Computed values

Mo1 Re1 S2 Se2 (P3m1, no. 156) by GGA-PBE (remark: doubtful: it includes the strain energy of another functional's geometry) -> formation energy per atom -0.5 eV atom⁻¹
Co1 Fe2 Pt2 (I4mm, no. 107) by DFT-LDA (remark: doubtful: it includes the strain energy of another functional's geometry) -> formation energy per atom -0.1 eV atom⁻¹
SnPd4Te5Se5 (P3m1) by vdW-DF-cx -> density of states N(E) averaged over approximately E_F ± 0.4 eV 0.502 states/eV per atom
ordered FeCuIn₀.₅Al₀.₅ (P6̄m2, no. 187) by GGA-PBE -> volume per atom 14 A^3/atom
beta′-AgZn (Pm3̄m, no. 221) by CHGNet 0.3.0 (machine-learned potential) -> G_H 4.38 GPa, Young's modulus (Voigt–Reuss–Hill average) 12.90 GPa, elastic stiffness constant C11 85.67 GPa, elastic stiffness constant C12 82.76 GPa, elastic stiffness constant C44 8.75 GPa, Poisson's ratio ν_H in the Hill approximation 0.474; vs experimental value: C11 101.9 GPa (ultrasonic pulse-echo data of Matsuo 1980), C44 54.8 GPa (ultrasonic pulse-echo data of Matsuo 1980)
Bi1 Hg1 O2 (P6₃/mmc, no. 194) by MACE-MPA-0 (machine-learned potential) -> volume per atom 20 A^3/atom
O3-sodium chromite, on the lattice of NaNiO2 by GGA-PBEsol -> calculated energy gap 1.0 eV
Ag4 Ge4 La1 Li1 (P4mm, no. 99) by GGA-PBEsol -> volume per atom 20 A^3/atom
ordered PbZr₀.₅Ti₀.₅O₃ (Pmm2, no. 25) by GGA-PBE -> volume per atom 14 A^3/atom
2H-tungsten diselenide (P6₃/mmc, no. 194) by DFT-LDA -> volume per atom 20 A^3/atom; vs experimental value: volume 20.15 Å³/atom (diffraction)
Bi2 Ga4 Se6 Te3, freestanding sheet by GGA-PBE -> mean NN distance 2.662 angstrom, separation of the outermost nuclei along the surface normal 7.538 angstrom, lattice parameter a 3.891 angstrom, unit-cell edge length b 21.27 angstrom, ⟨d_NN⟩ (Ga site, 6-fold coordination) 2.827 angstrom
Zn₃P₂ (zinc phosphide) (Ia3̄, no. 206), at 15 GPa by HSE06@PBE -> calculated smallest direct gap 0.863 eV; vs experimental value: Zn3P2 (P42/nmc) at ambient pressure: band gap 1.5 eV